Calculated properties

DFT-r2SCAN run on B6P (R-3m), at 3 GPa finished: cell volume per atom = 8.6 Å3/atom
DFT-PBE run on Cs2LiInCl6 (P4/mmm), +1.6% biaxial strain in the (001) plane finished: cell volume per atom = 31.0 Å3/atom [experiment: unstrained Cs2LiInCl6 (R-3m): volume = 28.02 Å³/atom (diffraction)]